According to PET-OMat-S (machine-learned potential), TaSiC2 (P-4m2) has an elastic stiffness constant C$_{44}$ of 47.88 GPa, a Poisson's ratio from the Hill-averaged bulk and shear moduli of 0.363, a longitudinal sound velocity v$_l$ (polycrystalline) of 5.824 km s⁻¹, a polycrystalline shear wave velocity of 2.702 km s⁻¹ and an elastic-constant Debye temperature T$_D$ of 391.5 K.

According to HSE06@PBE, SSeTe2W2 (P3m1) (-1.5% biaxial strain in the (0001) plane) has a computed bandgap energy of 0.95 eV.

According to DFT (LDA), vanadium dioxide(B) (C2/m) has a density of states N(E) averaged over approximately E$_F$ ± 0.4 eV of 0.479 states/eV per atom, a spin polarisation in the vicinity of the Fermi level of 63.83 % and a highest spin moment of any atom of 1.006 μ_B.

At the PET-MAD-S 1.6 (machine-learned potential) level, Na$_6$Cl$_5$I (Cmmm) (+0.5% (001) biaxial strain) shows a mean atomic volume of 24.3 Å³/atom.

At the r2SCAN+D3(BJ)-ATM+SOC level, Li$_2$ZrTeO$_6$ (R3) shows a m$_e$* of 0.77 m_0.

At the GFN1-xTB (tight binding) level, rock-salt InP (Fm-3m) shows a Hill-averaged shear modulus G$_H$ of 50.52 GPa, an E$_{Hill}$ of 129.8 GPa and an energy relative to zinc blende of -5.34 meV/atom. In the lab, InP (F-43m) shows a shear modulus of 34.3 GPa (isotropic average of measured elastic constants). In the lab, InP (zincblende, F-43m) shows a Young's modulus of 92 GPa (single crystal, 300 K, any direction within (111) plane, derived from measured elastic constants, ultrasound velocity).

At the DFT-PBE level, GeS (germanium monosulfide) (R3m) shows a lowest optical-branch frequency at the BZ center (negative for an imaginary mode) of 127.9 cm-1.

According to DFT-PBE, cubic STO (uniaxial ε_[001] = +2%, ε$_⊥$ = 0) has a strain energy of 4.123 meV/atom and a uniaxial normal stress (compression negative) of 5.665 GPa.

According to revPBE, SrAl$_4$ (I4/mmm) (+1.5% (110) biaxial strain) has a density of states N(E) averaged over approximately E$_F$ ± 0.2 eV of 0.268 states/eV per atom.

According to DFT-PBE, NiTa$_2$O$_6$ (nickel tantalate) (P-1) (+2% (001) biaxial strain) has a computed bandgap energy of 1.27 eV.

At the DFT-PBEsol level, ordered Sn$_{0.25}$Ge$_{0.625}$Si$_{0.125}$ (P3m1) ((0001) biaxial strain, ε$_∥$ = -2.4%, ε$_⊥$ = 0) shows an avg. in-plane stress (+ = tension) of -4.210 GPa.

At the MACE-MPA-0 (machine-learned potential) level, ordered Hf$_{0.4}$Zr$_{0.6}$O$_2$ (I4/mmm) (-1.5% (001) biaxial strain) shows a mean atomic volume of 10.9 Å³/atom.

According to RPBE, GaAs (gallium(III) arsenide) (-1.5% (001) biaxial strain) has a strain energy of 3.609 meV/atom and an avg. in-plane stress (+ = tension) of -1.584 GPa.

At the DFT-PBEsol level, B2 IrGa shows a computed bandgap energy of 0.00 eV.

At the PBE+D3 level, Cd$_2$Zn$_6$SeS$_5$Te$_2$ (Cmm2) shows a computed direct gap E$_g$,dir of 1.030 eV.

At the DFT-PBEsol level, TaVCN (Pmm2) (pressure: 4 GPa) shows a density of states N(E) averaged over approximately E$_F$ ± 0.2 eV of 0.715 states/eV per atom and an average Fermi velocity of 2.652 10⁵ m/s.

At the PW91 level, an atomically thin sheet of Cu$_2$WS$_2$Se$_2$ (-0.8% in-plane biaxial strain) shows a hole effective mass (harmonic mean over directions) of 0.509 m_0.

According to DFT-r2SCAN, CaCu5-type LaNi5 (P6/mmm) (at 16 GPa) (remark: doubtful) has a net magnetization of 0.25 μ_B/atom.

According to DFT-PBE, Mn$_5$Rh$_8$C$_4$ (Amm2) has a unit-cell edge length a of 2.821 angstrom, a b-axis length of 17.82 angstrom and a c-axis length of 8.342 angstrom.

At the DFT-PBEsol level, HfCo$_5$NiGe$_6$ (Cmm2) shows a mean atomic volume of 12.8 Å³/atom.

According to DFT-r2SCAN, bcc iron has a net magnetization of 2.65 μ_B/atom. In experiments on it, the saturation moment per atom is 2.216 μB (extrapolated to 0 K).

According to SevenNet-0 (machine-learned potential), PdFe (P-6m2) (remark: without LO-TO splitting) has a highest Γ-point phonon frequency of 228 cm-1.

At the GW (G₀W₀@PBE) level, hexagonal delafossite YCuO$_2$ (pressure: 6 GPa) shows a computed bandgap energy of 3.74 eV. Experimentally, YCuO2 (phase not stated) at ambient pressure has an optical gap of 3.5 eV.

According to DFT (LDA), Sr2HfZrO6 (Pmm2) (at 12 GPa) (remark: doubtful) has a hole effective mass (harmonic mean over directions) of 1.253 m_0.

At the DFT-PBEsol level, Sc$_2$GaAlN$_4$ (Imm2) (uniaxially strained by +1% along [010]) shows a unit-cell edge length a of 4.352 angstrom, a b-axis length of 4.414 angstrom, a c-axis length of 17.05 angstrom, a density of 4.921 g/cm^3, a ⟨d$_{NN}$⟩ of 2.077 angstrom and a minimum first-shell coordination distance d$_{min}$ of Sc of 2.087 angstrom.

At the DFT-PBEsol level, YScAuGa (P-43m) (-0.8% biaxial strain in the (001) plane) shows a strain energy of 0.608 meV/atom and an avg. in-plane stress (+ = tension) of -0.465 GPa.

According to rev-vdW-DF2, GeIn$_2$Te$_4$ (R3m) has a mean atomic volume of 30.0 Å³/atom.

According to DFT (LDA), CsRbFCl (P4mm) (remark: doubtful) has a hole effective mass (harmonic mean over directions) of 2.243 m_0.

According to MACE-MPA-0 (machine-learned potential), cubic Ba2 O6 Re1 Ti1 (Fm-3m) has a mean atomic volume of 13.5 Å³/atom.

According to DFT-PBEsol, an atomically thin sheet of As$_2$Sb$_2$S$_3$Te$_2$Se (remark: doubtful) has an electron affinity of 4.30 eV.

At the DFT (LDA) level, Li$_2$H$_2$OTe (Pm) shows a mean atomic volume of 12.4 Å³/atom.

At the GFN1-xTB (tight binding) level, In$_3$BN$_4$ (P3m1) (remark: without LO-TO splitting) shows a highest Γ-point phonon frequency of 1010 cm-1.